First-principles data

According to PBE, CoCuAl2 [Pmc21] has a V/N of 12.7 Å3/atom.
According to LDA, Ge substituting for P in a sheet of P (1 in 32) has a total magnetization of the cell of 1 μ_B and a largest atomic spin magnetic moment of 0.121 μ_B.
At the mBJ level, Hg substituting for Ga in Al3GaO6 [R3] (1 in 4) shows a computed largest eigenvalue gap in the neighborhood of the Fermi level of 4.309 eV and a computed highest occupied to lowest unoccupied eigenvalue gap of 0.000 eV. Experimentally, Al3GaO6 (alloy, R-3c) has a band gap of 7.88 eV (film, XPS energy-loss onset).
At the PBE level, the rhombohedral intermetallic Li2Ag (11-20) surface [R3m] (4.4 Å thin film) shows an electronic density of states near the Fermi level (within about 0.2 eV) of 0.466 states/eV per atom.
According to LDA, an As-for-Se substitution in a sheet of niobium selenide NbSe2 (7.14% As-doped, at an in-plane biaxial strain of -0.75%) has an electronic density of states near the Fermi level (within about 0.4 eV) of 0.693 states/eV per atom.
According to HSE06@PBE, the laurionite-type HPbOBr (1 0 0) surface (10.9 Å thin film) has a VBM depth below vacuum of 7.28 eV.
According to PET-OMat-S (machine-learned potential), the CuPt-ordered GaAs0.5Sb0.5 (11-20) surface (8.3 Å thin film) has a surface energy per unit area of 0.43 J/m^2.
According to HSE06@PBE, the trigonal MgZnSSe (11-20) surface [P3m1] (10.1 Å thin film) has a VBM depth below vacuum of 6.68 eV.
According to HSE06@PBE, the monoclinic ordered Mg0.5Zn0.5O (0 1 0) surface [Cm] (5.0 Å thin film) has a VBM depth below vacuum of 7.07 eV.
According to PBE, the rhombohedral calcium gallium arsenide CaGa2As2 (11-20) surface [R-3m] (8.1 Å thin film) has a VBM depth below vacuum of 3.73 eV.
According to rev-vdW-DF2, monoclinic ordered GeSe0.25S0.75 [Pm] has a hole eff. mass (directional harmonic avg.) of 0.471 m₀ and an excess enthalpy over a mechanical mixture of Pnma GeSe and Pnma GeS of 5.118 meV/atom.
At the HSEsol level, ceria (CeO2) [Fm-3m] shows a computed band-gap energy of 3.43 eV. Measurements on CeO2 (Fm-3m) find a band gap of 3.2 eV (bulk).
At the r2SCAN+rVV10 level, the tetragonal intermetallic Ti4NbRu5 (1 0 1) surface [P4/m] (5.6 Å thin film) shows a computed band-gap energy of 0.00 eV.
According to r2SCAN, BaSrRuSnO6 [I-4] (remark: doubtful: it includes the strain energy of another functional's geometry) has an excess enthalpy over a mechanical mixture of I4/m Sr2RuSnO6 and I4/m Ba2RuSnO6 of 9.838 meV/atom.
According to PBE, a sheet of InSb [P4/nmm] (1 layer) (remark: doubtful) has an E_vac − EF of 4.55 eV. As measured, InSb (F-43m) has a work function of 4.77 eV (300 K, photoelectric emission).
According to r2SCAN, Ge4Bi3SbTe10 [Pm] (remark: doubtful: the k-mesh, or the interpolation on it, may be too coarse) has an excess enthalpy over a mechanical mixture of Cm Ge2Sb2Te5 and Cm Ge2Bi2Te5 of 2.288 meV/atom.
At the PET-OMat-S (machine-learned potential) level, a neutral vacant Mo site (next to 8 Mo) in cubic ordered Mo0.875W0.125 [Im-3m] (32-atom supercell, Mo-rich conditions) shows a formation energy of 2.97 eV.
At the PBEsol level, triclinic ordered SnSe1.25S0.75 [P1] shows a ρ_calc of 4.548 g cm⁻³, a mean distance to the closest neighbouring atom of 2.472 angstrom, a lattice parameter along the a axis of 6.626 angstrom, a lattice parameter b of 6.658 angstrom, a lattice parameter c of 8.226 angstrom and a S–neighbour distance averaged over the 2 closest atoms of 2.422 angstrom.
At the LDA level, a 2D slab of rhombohedral GeBiSbTe4 [R3m] (thickness of 2 layers) (remark: doubtful) shows an E_vac − EF of 5.37 eV.
According to LDA, tetragonal Bi2O2Te [I4/mmm] has an electronic density of states near the Fermi level (within about 0.4 eV) of 0.055 states/eV per atom.
According to PBE, cubic intermetallic ScTaMo4 [F-43m] has an electronic density of states near the Fermi level (within about 0.4 eV) of 0.585 states/eV per atom.
At the MACE-MPA-0 (machine-learned potential) level, trigonal yttrium aluminum oxide YAlO3 [P3m1] shows a V/N of 13.1 Å3/atom. When YAlO3 (P63/mmc) is measured, the volume is 12.34 Å³/atom (diffraction).
At the PET-OMAD-S (machine-learned potential) level, rhombohedral ordered Si0.5Ge0.3Sn0.2 [R3m] shows a ΔHf of 0.09 eV/atom.
According to PET-OMAD-S (machine-learned potential), rhombohedral ordered InAs0.8Sb0.2 [R3m] has a bulk modulus B0 of 49 GPa.
According to rev-vdW-DF2, MoWSeTe3 [Pmm2] has a W–neighbour distance averaged over the 6 closest atoms of 2.678 angstrom.
At the RPBE level, a (0 0 1) slab of lautite (CuAsS) (10.7 Å thin film) shows an E_vac − EF of 4.71 eV.
According to PBE+D3(BJ), monoclinic BiAsSb2S2Te4 [Cm] (remark: doubtful: the gap is so narrow that the bands may be inverted) has a hole eff. mass (directional harmonic avg.) of 0.250 m₀.
At the PBEsol level, the hexagonal Pb2CGe (10-10) surface [P63mc] (3.6 Å thin film) (remark: doubtful: it includes the strain energy of another functional's geometry) shows a surface energy per unit area of 0.46 J/m^2.
At the PBE level, a neutral O interstitial in orthorhombic titanium oxide TiO2 [Pnma] (24 atoms per supercell) shows a largest atomic shift in the host crystal of 0.656 angstrom.
According to HSE03, the tetragonal indium gallium arsenide In2GaAs3 (1 0 0) surface [I-4m2] (8.4 Å thin film) has a VBM depth below vacuum of 5.15 eV.
At the r2SCAN level, a (10-10) surface slab of ordered W0.5Mo0.5Ge (~8 Å thick) shows a computed band-gap energy of 0.00 eV.
According to PET-OMat-S (machine-learned potential), cubic intermetallic Ni2AuSn [Fm-3m] has a V/N of 14.8 Å3/atom.